Simulation summary

## HfAu3 in Pmmn, no. 59
AM05 results
lattice parameter a: 4.774 Å
lattice parameter b: 5.985 Å
c-axis lattice parameter: 4.886 Å

## KBaB5O9 in P2_1/c, no. 14
r2SCAN+rVV10 results
lattice parameter a: 6.669 Å
lattice parameter b: 14.378 Å
c-axis lattice parameter: 8.363 Å
β: 104.54 deg

## SmAlO3 in Pnma
RPBE results
lattice parameter a: 5.418 Å
lattice parameter b: 7.608 Å
c-axis lattice parameter: 5.356 Å
observed: a = 5.29, b = 7.474, c = 5.291 Å (diffraction, on the paper's own axes)

## chalcopyrite LiInTe2
vdW-DF-cx results
lattice parameter a: 6.486 Å
c-axis lattice parameter: 12.628 Å
observed: a = 6.398, c = 12.46 Å

## PbVO3Cl in Pnma, no. 62
r2SCAN meta-GGA results
lattice parameter a: 10.204 Å
lattice parameter b: 5.280 Å
c-axis lattice parameter: 7.174 Å
observed: a = 10.022, b = 5.288, c = 7.171 Å (single crystal, 153 K, single-crystal X-ray diffraction, on the paper's own axes)

## Sn2P2Se6 in P2_1/c, no. 14
r2SCAN meta-GGA results
lattice parameter a: 6.893 Å
lattice parameter b: 7.860 Å
c-axis lattice parameter: 12.044 Å
β: 124.32 deg
observed: a = 6.81, b = 7.679, c = 11.706 Å (diffraction structure determination, on the paper's own axes)

## Rb4Ge(P2Se6)2 in Pca2_1, no. 29
rev-vdW-DF2 results
lattice parameter a: 14.193 Å
lattice parameter b: 7.234 Å
c-axis lattice parameter: 24.317 Å
observed: a = 14.188, b = 7.357, c = 24.291 Å (293 K, diffraction, on the paper's own axes)

## ZrGeTe4 in Cmc2_1, no. 36
GGA-PBE results
lattice parameter a: 4.028 Å
lattice parameter b: 17.232 Å
c-axis lattice parameter: 11.132 Å
observed: a = 3.986, b = 15.95, c = 11.021 Å (orthorhombic layered, single crystal XRD, on the paper's own axes)